Calculated properties

Within PBEsol, cubic ordered Si₀.₅Sn₀.₅ (F4̄3m) is found to have an atomic volume of 26.9 A^3/atom. Within PBE, GeSnSi2O8 (Pmmm) is found to have an atomic volume of 9.7 A^3/atom. Within r2SCAN, monoclinic Al₆Ni₃PtRu₂ (Cm) is found to have an atomic volume of 12.7 A^3/atom. RuNiGeSi (P21) was studied in r2SCAN, where its atomic volume equals 12.7 A^3/atom. Within MACE-MPA-0 (machine-learned potential), tetragonal As₄CdFe₂Na₄Zn (I4̄2m) (remark: not the ground state) is found to have an atomic volume of 20.4 A^3/atom. Within PET-OMat-S (machine-learned potential), tetragonal ordered ScAs₀.₅P₀.₅ (P4/mmm) is found to have an atomic volume of 19.8 A^3/atom. Within r2SCAN, monoclinic La₃Nb₂O₁₆Ta₂Y (C2) is found to have an atomic volume of 13.5 A^3/atom. trigonal Al₂HfO₆Pb (P3̄m1) was studied in PBE, where its atomic volume equals 12.5 A^3/atom. Within r2SCAN, rhombohedral Bi₃Pt₂Sb (R3̄) is found to have an atomic volume of 25.1 A^3/atom. monoclinic Cu₆Zn (C2/m) was studied in PBEsol, where its atomic volume equals 11.7 A^3/atom. tetragonal CsKNb₂O₆ (P4/mmm) was studied in r2SCAN, where its atomic volume equals 13.4 A^3/atom. tetragonal Al₂CoRu (P4/mmm) was studied in PBEsol, where its atomic volume equals 12.3 A^3/atom. Within MACE-MPA-0 (machine-learned potential), Sn (I41/amd) is found to have an atomic volume of 35.8 A^3/atom. When Sn (I4/mmm) is measured, the volume is 29.51 Å³/atom (diffraction). Within PBEsol, monoclinic AlCu₃ (P2₁/m) is found to have an atomic volume of 12.1 A^3/atom. Mg2TiSiO6 (R3) was studied in PBE, where its atomic volume equals 9.8 A^3/atom. Within BKS (force field), stishovite (SiO2) (P42/mnm) is found to have an atomic volume of 7.6 A^3/atom. Measurements on it find a volume of 7.76 Å³/atom (diffraction). Within MACE-MPA-0 (machine-learned potential), rhombohedral LiNaO₆Ta₂ (R3) is found to have an atomic volume of 11.7 A^3/atom. hexagonal InLaPt (P6̄2m) was studied in PBEsol, where its atomic volume equals 23.2 A^3/atom. orthorhombic ordered Cd₀.₄Zn₀.₆O (Imm2) was studied in MACE-MPA-0 (machine-learned potential), where its atomic volume equals 14.0 A^3/atom. Within PBEsol, orthorhombic SeTe₂Zn₃ (C222) is found to have an atomic volume of 26.0 A^3/atom. CuO (P63mc) was studied in LDA, where its atomic volume equals 10.6 A^3/atom. In the lab, CuO (C2/c) shows a volume of 10.13 Å³/atom (diffraction). orthorhombic ordered W₀.₇₅Mo₀.₂₅ (Immm) was studied in PBEsol, where its atomic volume equals 15.6 A^3/atom. tetragonal silicon disulfide was studied in PBE, where its atomic volume equals 23.1 A^3/atom. Measurements on it find a volume of 21.34 Å³/atom (diffraction). Si3GeSn2 (I-4m2) was studied in PBEsol, where its atomic volume equals 25.0 A^3/atom. Within PET-OMAD-S (machine-learned potential), MoRu (P-6m2) is found to have an atomic volume of 14.3 A^3/atom. Within PBEsol, rhombohedral ordered Hf₀.₅Zr₀.₅C (R3̄m) is found to have an atomic volume of 12.5 A^3/atom. tetragonal Ge₃Si₂Sn (I4̄m2) was studied in PET-OMat-S (machine-learned potential), where its atomic volume equals 24.4 A^3/atom. orthorhombic N₅Ti₄V (Immm) was studied in PBEsol, where its atomic volume equals 9.1 A^3/atom. AlIn2GaN4 (P-42m) was studied in PBEsol, where its atomic volume equals 13.0 A^3/atom. tetragonal tungsten disilicide was studied in PBE, where its atomic volume equals 13.7 A^3/atom. Experiment gives it a volume of 13.48 Å³/atom (diffraction). Cu3TaSeS3 (R3m) was studied in r2SCAN, where its atomic volume equals 21.2 A^3/atom. Within MACE-MPA-0 (machine-learned potential), Heusler Co₂GaMn is found to have an atomic volume of 11.8 A^3/atom.